When cubic Pb3WO6 (Fm-3m, no. 225) (P = 3 GPa) is calculated with DFT-r2SCAN, the volume is 15.6 Å³ per atom.
We ran DFT-HSE06 on tetragonal Li4UO5 (I4/m, no. 87) (+2.25% biaxial strain parallel to (001)) and found that its lowest optical phonon at the zone centre (negative if imaginary) is 99.41 cm⁻¹.
We ran DFT-PBEsol on orthorhombic BaLa2Hg4 (Immm, no. 71) and found that its density of states within about 0.2 eV of the Fermi level is 0.826 states/eV per atom.
We ran MS-PBEl on BaHfSe3 (I4/mcm) (remark: doubtful: it includes the strain energy of another functional's geometry) and found that its energy of formation is -1.65 eV per atom.
We ran WC on orthorhombic MgAl2Se4 (Ima2, no. 46) (ordered, space group Ima2) (remark: doubtful: it includes the strain energy of another functional's geometry) and found that its energy relative to the P-42m order is 27.43 meV/atom.
We ran DFT-PBEsol on trigonal Hg2Cd4S3Se3 (P3m1, no. 156) (+1.6% biaxial strain parallel to (0001)) and found that its volume is 27.2 Å³ per atom.
When HfCu4Cd (F-43m) is calculated with DFT-r2SCAN, the density of states within about 0.2 eV of the Fermi level is 0.144 states/eV per atom, the shear modulus (Hill average) is 73.81 GPa, the Young's modulus (Hill average) is 189.8 GPa, the elastic constant C11 is 229.2 GPa, the elastic constant C12 is 107.0 GPa and the elastic constant C44 is 83.72 GPa.
We ran MS0 on tetragonal Nb2Rh2TlSb (I-42d, no. 122) and found that its hole mass (harmonic mean over directions) is 0.317 m_e.
When CeCoSi (P4/nmm) (+1.5% uniaxial strain along [001]) is calculated with CHGNet 0.3.0 (machine-learned potential), the volume is 18.2 Å³ per atom.
We ran MACE-MPA-0 (machine-learned potential) on rhombohedral Zn3CrO6 (R3, no. 146) (remark: without LO-TO splitting) and found that its top optical phonon is 512 cm⁻¹.
When YSc2AlN4 (Cm) is calculated with DFT-PBEsol, the volume is 11.4 Å³ per atom.
When tetragonal In3GaAs3P (P4/mmm, no. 123) (+2.4% biaxial strain parallel to (001)) is calculated with DFT-HSE06, the density of states within about 0.2 eV of the Fermi level is 0.443 states/eV per atom.
When cubic ZrPdCuIn (F-43m, no. 216) is calculated with DFT-HSE06, the calculated band gap is 0.00 eV.
When tetragonal FePt4Pd4 (I4/mmm, no. 139) is calculated with PET-OMat-S (machine-learned potential), the shear modulus (Hill average) is 68.44 GPa, the Young's modulus (Hill average) is 179.7 GPa, the elastic constant C11 is 256.4 GPa, the elastic constant C12 is 87.42 GPa, the elastic constant C13 is 134.3 GPa and the elastic constant C33 is 215.1 GPa.
When hexagonal Mg2RuGa (P6_3/mmc, no. 194) is calculated with LAK, the density of states within about 0.2 eV of the Fermi level is 0.498 states/eV per atom.
When MoNiAg2Al6 (Amm2) (at 6 GPa) is calculated with DFT-r2SCAN, the lattice constant a is 4.408 Å, the lattice constant b is 4.382 Å, the lattice constant c is 14.78 Å, the density is 6.194 g/cm³, the mean distance to the nearest neighbour is 2.562 Å and the shortest distance from Ni to its first shell of neighbours is 2.435 Å.
When monoclinic Ti3NbFe (C2/m, no. 12) (P = 2 GPa) is calculated with DFT-r2SCAN, the density of states within about 0.2 eV of the Fermi level is 0.951 states/eV per atom.
We ran DFT-HSE06 on cubic TiV4Cr (F-43m, no. 216) and found that its calculated band gap is 0.00 eV.
When tetragonal ZrPt7 (I4/mmm, no. 139) is calculated with EAM (force field), the bulk modulus is 193 GPa.
We ran DFT-r2SCAN on cubic LiTmNiSn (F-43m, no. 216) and found that its density of states within about 0.2 eV of the Fermi level is 2.212 states/eV per atom, its mean Fermi velocity is 0.530 10⁵ m/s, its spin polarisation near the Fermi level is -91.29 % and its largest spin moment on one atom is 1.621 μB.
We ran PET-OMAD-S (machine-learned potential) on tetragonal Ta5Ti3 (P4/mmm, no. 123) and found that its volume is 17.1 Å³ per atom.
We ran CHGNet 0.3.0 (machine-learned potential) on cubic CsPbCl3 (Pm-3m, no. 221) (+1% biaxial strain parallel to (001)) and found that its volume is 38.5 Å³ per atom. When unstrained CsPbCl3 (Pm-3m) is measured, the volume is 35.22 Å³/atom (diffraction).
When Sr2MnReO6 (Fm-3m) (at 16 GPa) is calculated with DFT-r2SCAN (remark: doubtful), the density of states within about 0.2 eV of the Fermi level is 0.282 states/eV per atom, the spin polarisation near the Fermi level is -14.56 % and the largest spin moment on one atom is 2.839 μB.
We ran vdW-DF on PdNi6Cu3Sn2 (P-3m1) and found that its density of states within about 0.4 eV of the Fermi level is 0.722 states/eV per atom.